First-principles data

With GGA-PBEsol, we obtain for Br2Cl4HfRb2 (space group I4/mmm, no. 139) (remark: without LO-TO splitting) a highest optical phonon frequency at Γ of 312 cm^-1. Calculations on AuK3O2 (space group Ibam, no. 72) with GGA-PBEsol (remark: doubtful) yield a mh* (harmonic average over directions) of 6.424 mₑ. With SCAN+rVV10, we obtain for NiSnSb (space group R-3m) a formation energy from the elements of -0.12 eV per atom. Calculations on WZrS2Se2 (space group P3m1) with GFN1-xTB (tight binding) (remark: doubtful: it relaxed to a cell whose proportions differ from the given one's by over 8%) yield a min. optical phonon freq. at Γ (imag. as negative) of 21.15 cm^-1. With HSE, we obtain for Bi6Ga7P (space group I-4m2, no. 119) a formation energy from the elements of -0.06 eV per atom. Calculations on F4KTl3 (space group Pm, no. 6) with MS0 yield a mh* (harmonic average over directions) of 1.032 mₑ. With r²SCAN, we obtain for C3Mg2N6Zn (space group C2/m, no. 12) (at 16 GPa) a static εr of 8.4. With r²SCAN, we obtain for CuLa2LiO2S2 (space group P-4m2, no. 115) (+1.6% equibiaxial strain in (100)) a lattice parameter c of 8.698 angstrom, a crystal density of 5.267 g/cm3, an average nearest-neighbor distance of 2.381 angstrom, a minimum first-shell distance around O of 2.354 angstrom, a d_max from O to its first coordination shell of 2.387 angstrom and a perpendicular strain ε⊥ along the (100) normal of -0.834 %. With GGA-PBEsol, we obtain for Bi2Ca3O2Sr2 (space group P-4m2, no. 115) an electron effective mass m* of 0.15 mₑ. Calculations on Si4C3Ge (space group P-43m) with MS-PBEl (remark: doubtful: the k-mesh, or the interpolation on it, may be too coarse) yield an electronic DOS in a window of about ±0.2 eV centered on the Fermi energy of 0.132 states/eV per atom. Calculations on I8BrCl3 (space group P1) with PET-OMat-S+D3(BJ) (machine-learned potential) yield an atomic volume of 37.7 Å3/atom. With r²SCAN, we obtain for chalcopyrite AgAlTe2 (uniaxial strain ∥ [110]: +1.6%) a min. optical phonon freq. at Γ (imag. as negative) of 31.53 cm^-1, an ε∞ (isotropic average) of 7.566 and a mean long-wavelength refractive index of 2.751. With GGA-PBEsol, we obtain for GaGe2NiSr (space group I4mm, no. 107) a formation energy from the elements of -0.52 eV per atom. With r²SCAN+rVV10, we obtain for Ir6WZr (space group P4/mmm, no. 123) an atomic volume of 14.9 Å3/atom. Calculations on CoGaLa2O6 (space group R-3, no. 148) (cell parameters taken from La2InGaO6) with GGA-PBEsol (remark: without LO-TO splitting) yield a highest optical phonon frequency at Γ of 538 cm^-1. With GAM, we obtain for AuIn3P2Te2 (space group P-4m2, no. 115) an atomic volume of 31.1 Å3/atom. With GGA-PBEsol, we obtain for Ti2NiPtGe2 (space group P-4m2) a bulk modulus B of 163 GPa. With rev-vdW-DF2, we obtain for CoB (space group Pnma) (-0.8% biaxial strain in the (001) plane) an atomic volume of 7.6 Å3/atom. Experimentally, unstrained CoB (Pnma) has a volume of 7.86 Å³/atom (diffraction). With rev-vdW-DF2, we obtain for ordered Ba0.5Sr0.5Zn2 (space group Imm2, no. 44) an electronic DOS in a window of about ±0.2 eV centered on the Fermi energy of 0.623 states/eV per atom. With DFT-LDA, we obtain for Bi4CaO8Sr (space group Cm, no. 8) (ε_biax = +2.4% in the (100) plane, all other strains zero) a theoretical band gap of 2.52 eV. With r²SCAN, we obtain for CaCu2Sn2 (space group C2/m, no. 12) (uniaxial strain ∥ [001]: -0.5%) a cell parameter a of 10.94 angstrom, a lattice parameter b of 4.228 angstrom, a lattice parameter c of 4.780 angstrom, a crystal density of 6.372 g/cm3, an average nearest-neighbor distance of 2.665 angstrom and a minimum first-shell distance around Ca of 3.102 angstrom. Experiment gives CaCu2Sn2 (C2/m) a = 10.943, b = 4.222, c = 4.834 Å (diffraction, on the paper's own axes). With TM, we obtain for ZrAl2 (space group P6/mmm) a theoretical band gap of 0.00 eV. In experiments on ZrAl2 (P63/mmc), the band gap is 0 eV (a metal, no gap). With HSE, we obtain for Ag2GeMgTe4 (space group I-42m, no. 121) a cell parameter a of 6.341 angstrom, a lattice parameter c of 12.78 angstrom, a crystal density of 5.319 g/cm3 and an average nearest-neighbor distance of 2.683 angstrom. Calculations on Ba2Mg4SSe5 (space group C2, no. 5) with HSE yield a formation energy from the elements of -1.69 eV per atom.